Computed values

When monoclinic ordered MgSnP0.5As1.5 (space group Pm) is calculated with DFT-r2SCAN, the formation energy is -0.4 eV/atom.
When monoclinic ordered ZnS0.5Se0.5 (space group Cm) is calculated with r²SCAN+D3(BJ) (remark: doubtful: it includes the strain energy of another functional's geometry), the formation energy is -0.9 eV/atom.
When Co2Cu2In2BiSb (space group P1) (P1 order with 50% unlike pairs) is calculated with DFT-HSE06 (remark: doubtful: it includes the strain energy of another functional's geometry), the formation energy is 0.2 eV/atom.
When rhombohedral PbCd4Se5 (space group R3m) is calculated with DFT-PBEsol, the formation energy is -0.5 eV/atom.
When tetragonal Ni3Pt5Si4 (space group I-42m) (I-42m ordering, 42% unlike pairs) is calculated with DFT-HSE06 (remark: doubtful: it includes the strain energy of another functional's geometry), the formation energy is -0.7 eV/atom.
We ran DFT-PBEsol on monoclinic La4TiAsTe2 (space group P2/m) and found that its formation energy is -0.9 eV/atom.
When monoclinic ordered Hf0.25Ti1.75BN (space group Cm) is calculated with DFT-r2SCAN, the formation energy is -1.5 eV/atom.
When orthorhombic Li2MgI4 (space group Cmmm) is calculated with DFT-HSE06, the formation energy is -1.3 eV/atom.
We ran r²SCAN+rVV10 on monoclinic Mn3FeGe2F12 (space group C2) and found that its formation energy is -2.5 eV/atom.
When Hf3VC3N (space group R3m) is calculated with r²SCAN+D3(BJ), the formation energy is -1.2 eV/atom.
We ran DFT-r2SCAN on Y2TaCo2 (space group Immm) and found that its formation energy is -0.1 eV/atom.
We ran DFT-HSE06 on InB2P2Sb (space group P3m1) (remark: doubtful: it includes the strain energy of another functional's geometry) and found that its formation energy is 0.2 eV/atom.
We ran PET-OMat-S (machine-learned potential) on C15 TaCr2 and found that its formation energy is -0.1 eV/atom. Experiment gives it a formation enthalpy of -27 kJ/mol, or -0.0932 eV per atom (at 298 K, from earlier thermochemical measurements).
We ran DFT-r2SCAN on tetragonal Li3MgW2Pd18 (space group I4mm) and found that its formation energy is -0.2 eV/atom.
We ran rMS-RPBEl on CaLaMg (space group I4mm) and found that its formation energy is 0.0 eV/atom.
We ran MACE-MPA-0+D3(BJ) (machine-learned potential) on tetragonal CdCu2I4 (space group I-42m) and found that its formation energy is -0.6 eV/atom.